Computed values

Within DFT (r2SCAN), orthorhombic Ag2HgGeS2Se2 [Fmm2] (remark: doubtful: the gap is so narrow that the bands may be inverted) is found to have a CBM effective mass of 0.05 m₀. Within SevenNet-0 (machine-learned potential), tetragonal Ac2HfN2Te2 [I4/mmm] is found to have a softest optical mode frequency at q = 0 (negative if unstable) of 46.25 cm⁻¹. monoclinic Ta9Nb2 intermetallic [C2/m] was studied in DFT (PBEsol), where its mean density of states in a window of roughly ±0.4 eV centred on E_F equals 1.329 states/eV per atom. MnFe2CoNi [Fmm2] (+2% uniaxial strain along [010], other dimensions held) was studied in HSE12s, where its calculated bandgap equals 0.0 eV. triclinic magnesium cadmium cobalt oxide Mg2CdCo2O5 [P1] was studied in PBE+U, where its net magnetic moment μ equals 0.0 Bohr magnetons per atom. Within rVV10, orthorhombic SnH3Br [Cmc21] is found to have a volume of 19 Å³ per atom. Within DFT-LDA, trigonal Hg6S2SeTe3 [P3m1] (remark: doubtful: it includes the strain energy of another functional's geometry) is found to have an E_f of -0.2 eV atom⁻¹. Within DFT (r2SCAN), triclinic Na4Li4HfTiO8 [P-1] is found to have a theoretical density of 3.857 g/cm3, a mean nearest-neighbour (NN) spacing of 2.014 angstrom, a lattice constant a of 5.638 angstrom, a lattice constant b of 6.256 angstrom, a c-axis length of 6.260 angstrom and a mean distance between the titanium site and the 6 closest atoms of 2.017 angstrom. Within vdW-DF2, Mg2LaSi2 [P4/mmm] is found to have a volume of 23 Å³ per atom. YGa [Cmcm] (+2% uniaxial strain along [100]) was studied in DFT-LDA, where its mean density of states in a window of roughly ±0.2 eV centred on E_F equals 0.830 states/eV per atom and its average v_F equals 2.956 10⁵ m/s. Within MACE-MPA-0 (machine-learned potential), BaSrIrMg [R3m] (+1.2% biaxial strain in the (0001) plane) is found to have a volume of 37 Å³ per atom. Within hybrid DFT (HSE06), tetragonal CsSiN [P4/nmm] is found to have a calculated bandgap of 3.6 eV. Within B1WC, Na2BePbP2 [P3m1] (-3% biaxial strain in the (0001) plane) is found to have a calculated minimum direct band gap of 1.015 eV, a strain-induced change in total energy of 18.70 meV/atom and an average of the two in-plane principal stresses (tension taken as positive) of -4.742 GPa. monoclinic NbMoTi4Si2C8 [Pm] was studied in r2SCAN+rVV10, where its calculated bandgap equals 0.0 eV. Within DFT (r2SCAN), monoclinic Co3Ag2Cu intermetallic [C2/m] (in the unit cell of Co3Pt2Cu) is found to have a calculated bandgap of 0.0 eV. Ag3TaSSe3 [R3m] (+2% biaxial strain in the (11-20) plane) was studied in DFT (PBEsol), where its volume equals 28 Å³ per atom. cubic MgVRh2 intermetallic [Fm-3m] was studied in DFT (PBEsol), where its mean density of states in a window of roughly ±0.2 eV centred on E_F equals 1.155 states/eV per atom, its average v_F equals 2.013 10⁵ m/s, its degree of spin polarisation around E_F equals 41.94 %, its Hill-averaged shear modulus G_H equals 40.05 GPa, its E_VRH equals 112.3 GPa and its elastic constant C11 equals 211.2 GPa. In the lab, unstrained NbS2 (P63/mmc) shows a band gap of 0 eV (a metal, no gap). Within rVV10, rhombohedral niobium sulfide NbS2 [R-3m] (biaxially strained by +2.4% in the (0001) plane, cell otherwise fixed) is found to have a calculated bandgap of 0.0 eV. Within EAM (force field), Ti5Ni4Pt [P4/mmm] (remark: doubtful: it relaxed to a cell whose proportions differ from the given one's by over 8%) is found to have a Hill-averaged shear modulus G_H of 35.55 GPa, an E_VRH of 97.86 GPa, an elastic constant C11 of 143.3 GPa, an elastic constant C12 of 121.0 GPa, an elastic constant C13 of 129.5 GPa and an elastic constant C33 of 144.6 GPa. C10H12As2O8S2 [P-1] was studied in rVV10 (remark: doubtful), where its harmonic mean of the directional hole effective masses equals 1.907 m₀. Within DFT (r2SCAN), trigonal Pt2Al3 intermetallic [P-3m1] (uniaxially strained by +1% along [11-20]) is found to have a mean density of states in a window of roughly ±0.2 eV centred on E_F of 0.166 states/eV per atom, a strain-induced change in total energy of 1.025 meV/atom and a uniaxial stress (+ tensile, − compressive) of 2.086 GPa. monoclinic Hf2PtSe3Te3 [Cm] (uniaxially strained by -0.8% along [100]) was studied in HSE06+D3, where its calculated bandgap equals 0.7 eV. Within SCAN, cubic TiBi intermetallic [Pm-3m] is found to have a mean density of states in a window of roughly ±0.2 eV centred on E_F of 1.265 states/eV per atom and an average v_F of 3.701 10⁵ m/s. Experiment gives Al2SiO5 (Pnnm) a band gap of 9.2 eV (andalusite, 300 K, normal-incidence specular reflectance). Within LAK, orthorhombic Al2SiO5 [Pnnm] is found to have a calculated bandgap of 5.5 eV. trigonal ordered AgCl0.5I0.5 [P3m1] was studied in DFT (PBEsol), where its lattice constant a equals 4.387 angstrom, its c-axis length equals 7.061 angstrom, its theoretical density equals 5.335 g/cm3, its mean nearest-neighbour (NN) spacing equals 2.617 angstrom, its minimum distance from Ag to its nearest neighbors equals 2.548 angstrom and its longest Ag–neighbour distance in the first coordination sphere equals 2.777 angstrom. Within DD-r2SCANH, C7H8S [P21] is found to have a calculated minimum direct band gap of 6.625 eV. rhombohedral MnFeCoNi intermetallic [R3m] (+3% (0001) biaxial strain) was studied in DFT (PBEsol), where its lattice constant a equals 2.511 angstrom, its c-axis length equals 23.83 angstrom, its theoretical density equals 8.747 g/cm3, its mean nearest-neighbour (NN) spacing equals 2.436 angstrom, its minimum distance from Fe to its nearest neighbors equals 2.484 angstrom and its longest Fe–neighbour distance in the first coordination sphere equals 2.511 angstrom. Within HLE17, rhombohedral sodium cadmium chloride NaCdCl3 [R-3] (in the unit cell of NaCdBr3) is found to have a calculated bandgap of 4.6 eV. Within hybrid DFT (HSE06), Ag4Hf2Se5S [Pm] is found to have a calculated bandgap of 1.5 eV. Experiment gives NiPtF6 (R-3) a volume of 12.00 Å³/atom (diffraction). rhombohedral nickel platinum fluoride NiPtF6 [R-3] was studied in vdW-DF-C09, where its volume equals 11 Å³ per atom. Within DFT (PBEsol), rhombohedral barium aluminum zirconium oxide BaAl2ZrO6 [R32] (remark: without LO-TO splitting) is found to have a highest-frequency Γ mode without LO–TO splitting of 750 cm⁻¹. Within DFT (PBEsol), cubic PuIn2 intermetallic [Fd-3m] (remark: doubtful) is found to have an E_f of -0.3 eV atom⁻¹.